Calculated properties

compound & space group & case & functional & result & experiment \\
\hline
cubic SrHfO3 & Pm-3m & pressurized to 20 GPa & HSE06 & calculated direct gap Eg,dir 5.893 eV & SrHfO3 (Pnma): band gap 6.1 eV (film, spectroscopic ellipsometry) \\
rhombohedral Mg6ZnO7 & R-3m & - & PBE & hole eff. mass (directional harmonic avg.) 1.694 mₑ & - \\